Computed values

## BiNbO4 [Cmc21], +2% uniaxial strain along [010]
PET-OMat-S (machine-learned potential) results
volume: 14.9 Å³ per atom
experiment: unstrained BiNbO4 (P-1): volume 13.55 Å³/atom (diffraction)

## BiSe2 [P-1], P = 1 GPa
r2SCAN+D3(BJ) results
volume: 28.3 Å³ per atom